Simulation summary

At the hybrid DFT (HSE06) level, stannite-type Cu₂CoSiS₄ (remark: not the ground state) shows a computed VBM–CBM gap of 1.8 eV. According to GW (G0W0 from r2SCAN), Sr₂AsI in R3̄m (-1.5% [11̄00] uniaxial strain) has a computed VBM–CBM gap of 2.6 eV. At the HSE12 level, IrRu in Pm3̄m shows a computed VBM–CBM gap of 0.0 eV. At the DFT (r2SCAN) level, Mg₆PdIn₂ in P6̄2m shows a computed VBM–CBM gap of 0.0 eV. At the MN12-SX level, tetragonal SiS2 in I-42d (+0.5% uniaxial strain along [100]) shows a computed VBM–CBM gap of 4.2 eV. At the hybrid DFT (HSE06) level, MgZn2O3 in P3m1 (at 15 GPa) shows a computed VBM–CBM gap of 3.2 eV. In experiments on MgZn2O3 (alloy, P63mc), the band gap is 3.99 eV (film, optical transmission). According to evGW0@r2SCAN, In₃GaAlN₅ in R3m (biaxial ε∥ = +1.5%, (101̄0) plane) has a computed VBM–CBM gap of 0.8 eV. According to DFT (r2SCAN), dititanium carbide in Pbcn has a computed VBM–CBM gap of 0.0 eV.